First-principles data

La2InSi2 [Immm]; PET-MAD-S 1.6 (machine-learned potential); cell volume per atom 25.2 Å^3/atom
CaPbF6 [R-3]; SevenNet-l3i5 (machine-learned potential) (remark: without LO-TO splitting); highest optical phonon frequency at Γ 506 cm⁻¹
Pb3Hg5S6Se2 [P3m1], at the lattice parameters of Cd3Hg5S6Se2; PBEsol; average DOS within approximately ±0.4 eV of the Fermi level 0.140 states/eV per atom
Mg2La2Pd [I4/mmm], biaxially strained by -1.5% in the (001) plane; PET-MAD-S 1.6 (machine-learned potential); lowest zone-center optical phonon frequency (negative if imaginary) 39.24 cm⁻¹
InAl4As3Bi2 [Imm2]; PET-OMAD-S (machine-learned potential); G_Hill 25.79 GPa; Hill Young's modulus EH 66.47 GPa; Poisson's ratio from the Hill-averaged bulk and shear moduli 0.289; isotropic aggregate VP 4.060 km/s; transverse wave speed cT in a polycrystalline solid 2.213 km/s; Debye temperature from elastic wave velocities 244.1 K
CsPbSb [R3m]; LDA; bulk elastic modulus 24 GPa
La2Ir2Au [Immm]; PBEsol; lowest zone-center optical phonon frequency (negative if imaginary) 53.78 cm⁻¹
ScYN2 [Pmmm]; PBEsol; bulk elastic modulus 188 GPa
Bi2O2Se [I4/mmm]; r2SCAN (remark: without LO-TO splitting); highest optical phonon frequency at Γ 434 cm⁻¹
ordered AgAlSe0.5S1.5 [C2]; r2SCAN; G_Hill 19.44 GPa; Hill Young's modulus EH 53.20 GPa; highest Γ-point phonon frequency of the simulation cell 440.1 cm⁻¹; alloy formation enthalpy from the I-42d parent compounds AgAlSe2 and AgAlS2 3.378 meV per atom; Poisson's ratio from the Hill-averaged bulk and shear moduli 0.368; isotropic aggregate VP 4.707 km/s
TiCrN [P4/nmm]; HSE06; C33 431.6 GPa; C44 155.0 GPa; Poisson's ratio from the Hill-averaged bulk and shear moduli 0.263; isotropic aggregate VP 9.060 km/s; transverse wave speed cT in a polycrystalline solid 5.140 km/s; Debye temperature from elastic wave velocities 787.5 K
ordered MgAl0.5Ga1.5O4 [R-3m], under +3% shear between [11-20] and [1-100]; PET-MAD-S 1.6 (machine-learned potential); strain energy per atom 2.802 meV per atom; shear stress component 2.946 GPa
Y3O [R-3c]; vdW-DF-cx; cell volume per atom 22.4 Å^3/atom
LaOs2Si2 [I4/mmm]; r2SCAN; lattice parameter a 4.234 Å; unit-cell parameter c 10.02 Å; density ρ 10.64 g/cm^3; average nearest-neighbor distance 2.570 Å [measured: a = 4.199 Å]
LiCuGa2Se2S2 [C2], biaxially strained by +2.4% in the (010) plane; HSE06; cell volume per atom 21.4 Å^3/atom
HfRuIrTl [F-43m]; HSE06 (remark: doubtful: it includes the strain energy of another functional's geometry); ΔEf -0.52 eV atom⁻¹
ZrGeSiN4 [Imma]; MS0 (remark: doubtful: it includes the strain energy of another functional's geometry); ΔEf -0.60 eV atom⁻¹
MgPtPd2 [P4/mmm], biaxially strained by -2% in the (001) plane; vdW-DF-cx (remark: doubtful); strain energy per atom 5.806 meV per atom
Cu3Au-type TiPt3; r2SCAN+SOC; cell volume per atom 15.0 Å^3/atom [measured: volume 14.80 Å³/atom (diffraction)]
ZrWAg [P4/nmm]; PBEsol; cell volume per atom 17.8 Å^3/atom
ordered Ga0.4In0.4Al0.2N [R-3m], at the lattice parameters of Sc2In2AlN5; MACE-MPA-0 (machine-learned potential) (remark: without LO-TO splitting); highest optical phonon frequency at Γ 546 cm⁻¹
ordered Mg0.5Cd0.5Al2O4 [F-43m]; r2SCAN+D3(BJ); electron effective mass 0.37 m₀
Sr2Au3Ge [R-3m], +1.5% biaxial strain in the (0001) plane; LDA; average DOS within approximately ±0.2 eV of the Fermi level 0.407 states/eV per atom
Pb5Au2O8 [I4/mmm], at the lattice parameters of Ba5Au2O8; MACE-MPA-0 (machine-learned potential) (remark: without LO-TO splitting); highest optical phonon frequency at Γ 447 cm⁻¹
Cd2Hg3S5 [R3m]; PET-MAD-S 1.6+D3(BJ) (machine-learned potential); orientation-averaged phonon thermal conductivity at room temperature 0.774 W/m·K; phonon thermal conductivity κph in the plane normal to c at room temperature 0.918 W/m·K; lattice thermal conductivity (κxx + κyy + κzz)/3 at room temperature with one isotope per element 0.779 W/m·K
ZnSiN2 [I-42d], biaxially strained by +1.2% in the (001) plane; PBEsol; directionally averaged long-wavelength refractive index 2.292; signed birefringence (nε − nω) -0.038 [measured: ZnSiN2 (Pna21): refractive index 2.179 (film, at 676.4 nm, in the basal plane, TE min guided mode, assumed to be n_x)]
ZnS [R3m], biaxially strained by +1.5% in the (0001) plane; HSE06; cell volume per atom 20.4 Å^3/atom [measured: unstrained ZnS (10-layer polytype, P63mc): volume 19.76 Å³/atom (diffraction)]
ordered W0.5Mo0.5S1.75Se0.25 [P3m1], biaxially strained by -0.75% in the (0001) plane; rVV10 (remark: without LO-TO splitting); highest optical phonon frequency at Γ 445 cm⁻¹
NbPdGe [P-6m2]; PBEsol; c-axis resistivity–mean free path product 9.475 10⁻¹⁶ Ω m²
MgLu2O4 [Cmce]; PBEsol; cell volume per atom 11.8 Å^3/atom
Au3In [Pmmn], -2% uniaxial strain along [001]; r2SCAN (remark: doubtful: two programs disagree under PBEsol); distance from gold to the closest atom in its first coordination shell 2.907 Å; distance from Au to its farthest first-shell neighbor 3.061 Å
Ti3WCN3 [P4/mmm]; SevenNet-l3i5 (machine-learned potential); ΔEf -1.17 eV atom⁻¹